{"formula": "Hg5Sn2S7", "sg": "C2/m, No. 12", "case": "at p = 2 GPa", "xc": "PBEsol", "reflectivity at 589 nm [%]": 37.02, "refractive index at 589 nm": 3.096, "absorption index k at 589 nm": 1.699, "refractive index at 193 nm": 1.165, "absorption index k at 193 nm": 1.742}
{"formula": "TiVCr2N4", "sg": "Pmmm, No. 47", "case": "at p = 6 GPa", "xc": "PBEsol", "reflectivity at 589 nm [%]": 56.70, "refractive index at 589 nm": 2.159, "absorption index k at 589 nm": 3.156, "refractive index at 193 nm": 2.297, "absorption index k at 193 nm": 1.918}
{"formula": "CuNiCo2O4", "sg": "P2/m", "xc": "r²SCAN", "reflectivity at 589 nm [%]": 39.13, "refractive index at 589 nm": 3.094, "refractive index at 193 nm": 1.821}
{"formula": "HfTaSi2C4", "sg": "P3m1", "xc": "r²SCAN", "reflectivity at 589 nm [%]": 26.12, "refractive index at 589 nm": 2.767, "absorption index k at 589 nm": 0.889, "refractive index at 193 nm": 2.769, "absorption index k at 193 nm": 2.127}
{"formula": "ordered W0.75Mo0.25Mn2", "sg": "P3m1, No. 156", "xc": "r²SCAN", "remark": "doubtful: two programs disagree under PBEsol", "reflectivity at 589 nm [%]": 64.98, "absorption index k at 589 nm": 4.274, "absorption index k at 193 nm": 2.719}
{"formula": "CrIrTe", "sg": "Cmcm, No. 63", "case": "at p = 6 GPa", "xc": "r2SCAN+rVV10", "reflectivity at 589 nm [%]": 56.36, "refractive index at 589 nm": 5.045, "absorption index k at 589 nm": 3.114, "refractive index at 193 nm": 1.504, "absorption index k at 193 nm": 1.995}
{"formula": "AuAg2Te2", "sg": "C2/m, No. 12", "case": "biaxial ε∥ = +2.4%, (010) plane", "xc": "PBEsol", "reflectivity at 589 nm [%]": 51.62, "refractive index at 589 nm": 2.921, "absorption index k at 589 nm": 2.962, "refractive index at 193 nm": 1.266, "absorption index k at 193 nm": 1.733}
{"formula": "CaO4", "sg": "P2/m, No. 10", "xc": "r2SCAN+rVV10", "reflectivity at 589 nm [%]": 38.56, "refractive index at 589 nm": 0.287, "absorption index k at 589 nm": 0.462, "refractive index at 193 nm": 1.978, "absorption index k at 193 nm": 0.258}
{"formula": "CsCuF4", "sg": "P4/mmm", "xc": "PBEsol", "remark": "doubtful: two programs disagree under PBEsol", "reflectivity at 589 nm [%]": 6.238, "absorption index k at 589 nm": 0.520}
{"formula": "Pd3Au3In2", "sg": "Pmmm, No. 47", "case": "uniaxially strained by -1.5% along [001]", "xc": "LDA", "reflectivity at 589 nm [%]": 59.26, "refractive index at 589 nm": 2.457, "absorption index k at 589 nm": 3.489, "refractive index at 193 nm": 1.484, "absorption index k at 193 nm": 1.811}
{"formula": "AgCu2Cl4", "sg": "P-42m, No. 111", "case": "at p = 1 GPa", "xc": "BEEF-vdW", "reflectivity at 589 nm [%]": 5.726, "refractive index at 589 nm": 1.623, "absorption index k at 589 nm": 0.079, "refractive index at 193 nm": 2.253, "absorption index k at 193 nm": 0.344}
{"formula": "HfRhIn5", "sg": "P4/mmm", "xc": "PBEsol", "reflectivity at 589 nm [%]": 54.86, "refractive index at 589 nm": 3.230, "absorption index k at 589 nm": 3.275, "refractive index at 193 nm": 0.803, "absorption index k at 193 nm": 2.439}
{"formula": "alpha-Cr", "case": "+1% equibiaxial strain in (001), other strain components zero", "xc": "PBEsol", "reflectivity at 589 nm [%]": 62.13, "refractive index at 589 nm": 4.365, "refractive index at 193 nm": 1.411, "measured": "unstrained Cr (Im-3m): refractive index = 3.281 (at 668 nm)"}
{"formula": "TaNi6Cd", "sg": "P4/mmm, No. 123", "case": "biaxial ε∥ = -1%, (001) plane", "xc": "BEEF-vdW", "reflectivity at 589 nm [%]": 62.22, "refractive index at 589 nm": 3.034, "absorption index k at 589 nm": 3.981, "refractive index at 193 nm": 1.262, "absorption index k at 193 nm": 1.877}
{"formula": "Ga2B2N3As", "sg": "P3m1", "case": "at 4 GPa", "xc": "rev-vdW-DF2", "reflectivity at 589 nm [%]": 59.97, "refractive index at 589 nm": 1.192, "absorption index k at 589 nm": 2.665, "refractive index at 193 nm": 1.368, "absorption index k at 193 nm": 1.664}
{"formula": "Si2Se3", "sg": "P-31m", "xc": "LAK", "reflectivity at 589 nm [%]": 30.78, "refractive index at 589 nm": 3.441, "absorption index k at 589 nm": 0.404, "refractive index at 193 nm": 2.097, "absorption index k at 193 nm": 2.497}
{"formula": "RuAl2", "sg": "I4/mmm, No. 139", "xc": "WC", "reflectivity at 589 nm [%]": 44.62, "refractive index at 589 nm": 4.851, "absorption index k at 589 nm": 0.897, "refractive index at 193 nm": 2.206, "absorption index k at 193 nm": 2.936}
{"formula": "Ta3Pt5", "sg": "Cmmm, No. 65", "xc": "r²SCAN", "reflectivity at 589 nm [%]": 57.51, "refractive index at 589 nm": 3.864, "absorption index k at 589 nm": 3.566, "refractive index at 193 nm": 1.695, "absorption index k at 193 nm": 2.341}
{"formula": "Nb5Mo3", "sg": "P4/mmm", "case": "at 20 GPa", "xc": "LDA", "reflectivity at 589 nm [%]": 62.18, "refractive index at 589 nm": 3.638, "absorption index k at 589 nm": 4.119, "refractive index at 193 nm": 1.030, "absorption index k at 193 nm": 3.385}
{"formula": "MgAl2O4 spinel", "case": "uniaxially strained by -0.75% along [111]", "xc": "PBEsol", "reflectivity at 589 nm [%]": 7.931, "refractive index at 589 nm": 1.784, "absorption index k at 589 nm": 0.000, "refractive index at 193 nm": 2.034, "absorption index k at 193 nm": 0.205, "measured": "unstrained MgAl2O4 (Fd-3m): refractive index = 1.718 (powder, at 589 nm, grain immersion)"}
{"formula": "RuCuCo", "sg": "Pmm2, No. 25", "xc": "r²SCAN", "reflectivity at 589 nm [%]": 66.23, "refractive index at 589 nm": 3.837, "absorption index k at 589 nm": 4.695, "refractive index at 193 nm": 1.166, "absorption index k at 193 nm": 2.079}
{"formula": "Pt2Co3Rh", "sg": "Pmm2, No. 25", "xc": "PBEsol", "reflectivity at 589 nm [%]": 72.35, "refractive index at 589 nm": 2.674, "absorption index k at 589 nm": 5.019, "refractive index at 193 nm": 1.158, "absorption index k at 193 nm": 1.734}
{"formula": "Nb2Ru", "sg": "I4/mmm", "xc": "r²SCAN", "reflectivity at 589 nm [%]": 59.20, "refractive index at 589 nm": 4.494, "absorption index k at 589 nm": 3.724, "refractive index at 193 nm": 1.071, "absorption index k at 193 nm": 2.948}
{"formula": "cubic TiS2", "xc": "AM05", "reflectivity at 589 nm [%]": 38.33, "refractive index at 589 nm": 2.284, "absorption index k at 589 nm": 2.007, "refractive index at 193 nm": 1.015, "absorption index k at 193 nm": 1.762, "measured": "TiS2 (P-3m1): refractive index = 3.79 (at 589 nm, only one index listed)"}
{"formula": "MgMn2Rh3", "sg": "P4/mmm", "xc": "r²SCAN", "reflectivity at 589 nm [%]": 57.98, "absorption index k at 589 nm": 3.333, "refractive index at 193 nm": 0.864, "absorption index k at 193 nm": 1.952}
{"formula": "AlNi2Cu5", "sg": "C2/m", "xc": "r²SCAN", "reflectivity at 589 nm [%]": 61.19, "refractive index at 589 nm": 2.061, "absorption index k at 589 nm": 3.446, "refractive index at 193 nm": 1.224, "absorption index k at 193 nm": 1.909}
{"formula": "Sc4FeCo", "sg": "P4/mmm, No. 123", "xc": "r²SCAN", "reflectivity at 589 nm [%]": 48.57, "refractive index at 589 nm": 3.447, "absorption index k at 589 nm": 2.652, "refractive index at 193 nm": 0.902, "absorption index k at 193 nm": 1.909}
{"formula": "TiSe", "sg": "Pnma, No. 62", "case": "biaxial ε∥ = -1.2%, (001) plane", "xc": "r²SCAN", "reflectivity at 589 nm [%]": 47.78, "refractive index at 589 nm": 2.886, "absorption index k at 589 nm": 2.647, "refractive index at 193 nm": 2.184, "absorption index k at 193 nm": 2.155}
{"formula": "Ti2VSi2", "sg": "P4/mbm, No. 127", "case": "lattice fixed to that of Hf2VSi2", "xc": "SCAN+rVV10", "reflectivity at 589 nm [%]": 51.41, "refractive index at 589 nm": 3.378, "absorption index k at 589 nm": 2.940, "refractive index at 193 nm": 1.943, "absorption index k at 193 nm": 2.683}
{"formula": "AlBiS", "sg": "Pnma", "xc": "mBEEF", "remark": "doubtful: the result may have an error that comes from the set-up or the analysis", "reflectivity at 589 nm [%]": 26.82}
{"formula": "Hf2Pt3Si4", "sg": "P-3m1, No. 164", "xc": "r²SCAN", "reflectivity at 589 nm [%]": 45.05, "refractive index at 589 nm": 3.871, "absorption index k at 193 nm": 1.968}
{"formula": "Cs2PtF5", "sg": "P4/mmm, No. 123", "xc": "mTASK", "remark": "doubtful: the k-mesh, or the interpolation on it, may be too coarse", "reflectivity at 589 nm [%]": 71.75, "refractive index at 589 nm": 0.108, "absorption index k at 589 nm": 0.547}